Q: What does DFT (PBE) give for Co3Cu (Pm-3m)?
A: The mean atomic volume is 11.2 Å³ per atom.

Q: What does DFT (PBE) give for orthorhombic Ga1 In3 Te4 (Cmcm)?
A: The mean atomic volume is 32.9 Å³ per atom.

Task: estimate the DFT (PBE) result for NaBiTi2O6 (C2/m).
Answer: mean atomic volume 15.8 Å³ per atom

Task: estimate the rev-vdW-DF2 result for WTeSe (C2/m).
Answer: mean atomic volume 24.0 Å³ per atom

Q: What does MACE-MPA-0 (machine-learned potential) give for trigonal C3 Hf1 Nb1 Ta1 (P3m1)?
A: The mean atomic volume is 11.6 Å³ per atom.

Task: estimate the vdW-DF2 result for molybdomenite (lead selenite).
Answer: mean atomic volume 18.0 Å³ per atom
In experiments on it, the volume is 16.00 Å³/atom (diffraction).

Task: estimate the SevenNet-0 (machine-learned potential) result for L10 PtNi (P4/mmm).
Answer: mean atomic volume 13.4 Å³ per atom

Q: What does DFT (PBE) give for ScInO3 (R3c)?
A: The mean atomic volume is 12.6 Å³ per atom.

Task: estimate the SevenNet-0 (machine-learned potential) result for orthorhombic Hg1 Pb1 Se1 Sn2 Te3 (Amm2).
Answer: mean atomic volume 32.3 Å³ per atom

Task: estimate the PET-OMat-S (machine-learned potential) result for tetragonal Cu2 S2 Sr1 (I4/mmm).
Answer: mean atomic volume 18.0 Å³ per atom

Task: estimate the DFT (PBE) result for monoclinic Al1 N4 Sc3 (P21/m).
Answer: mean atomic volume 10.8 Å³ per atom

Q: What does PBE+D3(BJ) give for WMoS2Te2 (Pm)?
A: The mean atomic volume is 21.3 Å³ per atom.

Q: What does rigid-ion Morse (force field) give for cubic cobalt ferrite (CoFe2O4) (Fd-3m)?
A: The mean atomic volume is 10.3 Å³ per atom.

Q: What does MACE-MPA-0+D3(BJ) (machine-learned potential) give for hexagonal cesium nickel chloride (CsNiCl3) (P63/mmc)?
A: The mean atomic volume is 26.8 Å³ per atom.
When it is measured, the volume is 25.93 Å³/atom (100 K, diffraction).

Task: estimate the PBE+D3(BJ) result for SbSeI (Pnma).
Answer: mean atomic volume 30.7 Å³ per atom
In experiments on SbSeI (Pnma), the volume is 31.15 Å³/atom (diffraction).

Q: What does DFT (PBEsol) give for orthorhombic gallium(II) sulfide (GaS) (Pnnm)?
A: The mean atomic volume is 20.0 Å³ per atom.
In experiments on GaS (P63/mmc), the volume is 21.57 Å³/atom (diffraction).